DFT results

AM05 gives Ti2SrBaO6 (P4/mmm) a calculated band gap of 1.8 eV. When Ba0.5Sr0.5TiO3 (alloy, Pm-3m) is measured, the optical gap is 3.2 eV (film, spin-coated at 8000 rpm on Si(100), annealed 850 C, reflectance Tauc plot).
DFT (PBE) gives a Ge3C(11-20) slab (P3m1) (film 7.3 angstroms in thickness) an ionization energy of 4.5 eV.
DFT-LDA gives the (101) surface of rutile (TiO2) (film 7.4 angstroms in thickness) an ionization energy of 6.8 eV. In experiments on TiO2 (P42/mnm), the ionisation energy is 8.2 eV ((110) face).
DFT (PBEsol) gives a two-dimensional (2D) nanosheet of PtHfS4 (P2/m) (1-layer) an electron affinity of 5.3 eV.
r2SCAN meta-GGA predicts that a (110)-cut slab of TiCo (~8 Å thick, outermost Ti replaced by Zr) has a density of states within about 0.2 eV of the Fermi level of 0.665 states/eV per atom.
SCAN predicts that a two-dimensional (2D) nanosheet of PtSnNbSe5S (remark: doubtful: it includes the strain energy of another functional's geometry) has an energy of formation of -0.5 eV/atom.
DFT (PBE) predicts that a NbAlN2(11-20) slab (R-3m) (film 7.2 angstroms in thickness) (remark: doubtful: it includes the strain energy of another functional's geometry) has a surface energy of 2.7 J/m2.
r²SCAN+SOC gives Th3YP7Cl (Cm) (two widely spaced dopants) a density of states within about 0.4 eV of the Fermi level of 0.198 states/eV per atom.
DFT (PBEsol) predicts that an aluminum dopant on a silicon site in Pd6GeSi2 (P31m) (substituted fraction x = 1/6) has a density of states within about 0.4 eV of the Fermi level of 0.246 states/eV per atom.
DFT (PBEsol) predicts that a (001) film of RhCo2 (about 12 Å thick ({110} on the underlying cubic axes), with Fe for the outermost Co) has a net moment of 1.6 μB/atom.
DFT (PBE) gives a SnPb4Se5(11-20) slab (R-3m) (film 4.4 angstroms in thickness) a mean distance to the nearest neighbour of 2.832 Å, a distance between the film's outermost nuclei of 1.975 Å and a shortest distance between two atoms of 2.762 Å.
EAM (force field) predicts that Ni3Co2Fe (P4mm) has an elastic constant C44 of 112.3 GPa, a Poisson's ratio (Hill average) of 0.322, a longitudinal speed of sound in a polycrystal of 5.419 km/s, a transverse speed of sound in a polycrystal of 2.775 km/s and an elastic Debye temperature of 414.9 K.
PBE+D3(BJ) predicts that a two-dimensional (2D) nanosheet of ReMoS2Se2 (Cm) (1-layer) (remark: doubtful) has a work function of 4.7 eV.
r²SCAN+rVV10 predicts that an AlSc3(0001) slab (P63/mmc) (film 9.9 angstroms in thickness) has a work function of 3.8 eV.
DFT (PBE) predicts that an AlCuCoMn(110) slab (P4mm) (film 4.2 angstroms in thickness) (remark: not the ground state) has a density of states within about 0.2 eV of the Fermi level of 0.711 states/eV per atom, a spin polarisation near the Fermi level of -23.26 % and a largest spin moment on one atom of 3.358 μB.
r2SCAN meta-GGA gives a LiSi2N3(110) slab (Cmc21) (film 13.8 angstroms in thickness) a mean distance to the nearest neighbour of 1.745 Å, a distance between the film's outermost nuclei of 12.43 Å and a shortest distance between two atoms of 1.632 Å.